{"compound": "Au3Sn6BiSb2", "space_group": "C2/m", "system": "+0.75% uniaxial strain along [001]", "method": "r²SCAN", "cell volume per atom [Å³ per atom]": 26}
{"compound": "BaNa2HfSe3S", "space_group": "Cm", "method": "r²SCAN", "cell volume per atom [Å³ per atom]": 28}
{"compound": "BaAsF", "space_group": "Cmcm", "system": "+2% biaxial strain in the (001) plane", "method": "PET-MAD-S 1.6 (machine-learned potential)", "cell volume per atom [Å³ per atom]": 25}
{"compound": "monoclinic In₆PSb₃As₂", "space_group": "C2", "method": "r2SCAN+D3(BJ)", "cell volume per atom [Å³ per atom]": 31}
{"compound": "orthorhombic Cs₂AgTaSe₄", "space_group": "Fddd", "system": "uniaxial strain ε = +1% along [010]", "method": "optPBE-vdW", "cell volume per atom [Å³ per atom]": 37}
{"compound": "monoclinic CsKCd₂OSe₂", "space_group": "Cm", "method": "HSE06", "cell volume per atom [Å³ per atom]": 28}
{"compound": "orthorhombic Hg₂Al", "space_group": "Cmmm", "method": "GGA-PBEsol", "cell volume per atom [Å³ per atom]": 21}
{"compound": "tetragonal CoPd₃", "space_group": "P4/mmm", "system": "biaxially strained by +1% in the (001) plane", "method": "SOGGA", "cell volume per atom [Å³ per atom]": 14}
{"compound": "BaSr5Si2O10", "space_group": "Fmm2", "method": "PET-OMAD-S (machine-learned potential)", "cell volume per atom [Å³ per atom]": 15}
{"compound": "tetragonal Ti₄CN₂", "space_group": "I4̄m2", "method": "rev-vdW-DF2", "cell volume per atom [Å³ per atom]": 11}
{"compound": "tetragonal SrCu₂GeP", "space_group": "I4mm", "method": "MACE-MPA-0 (machine-learned potential)", "cell volume per atom [Å³ per atom]": 18}
{"compound": "monoclinic Nb₃Ge₅As", "space_group": "C2", "method": "LDA", "cell volume per atom [Å³ per atom]": 16}
{"compound": "orthorhombic Be₂SnZn₂Se₅", "space_group": "Imm2", "method": "PET-OMat-S+D3(BJ) (machine-learned potential)", "cell volume per atom [Å³ per atom]": 22}
{"compound": "ZnO", "space_group": "I4/m", "method": "B3LYP", "cell volume per atom [Å³ per atom]": 15, "experimental value": "ZnO (P63mc): volume = 11.80 Å³/atom (diffraction)"}
{"compound": "tetragonal LuAgO", "space_group": "P4/nmm", "method": "BLYP", "cell volume per atom [Å³ per atom]": 19}
{"compound": "trigonal NaGeO₆I", "space_group": "P312", "method": "GGA-PBEsol", "cell volume per atom [Å³ per atom]": 13}